c-Zr3N4 (I-43d)
functional: r2SCAN-L
formation energy per atom: -1.68 eV per atom

H4B2O4 (P21/c)
functional: revTPSS
remark: it relaxed far from the starting structure
formation energy per atom: -1.26 eV per atom
lab value: H4B2O4 (phase not stated): formation enthalpy = -1410 kJ/mol (single crystal, 298.15 K, solution reaction calorimetry)

cadmoselite (CdSe)
functional: HSE06+D3
theoretical bandgap: 1.64 eV
lab value: band gap = 1.73 eV (bulk)

CuAs2O4 (No. 135)
functional: BLYP
remark: it relaxed far from the starting structure
volume per atom: 20.2 Å³ per atom
lab value: volume = 14.65 Å³/atom (diffraction)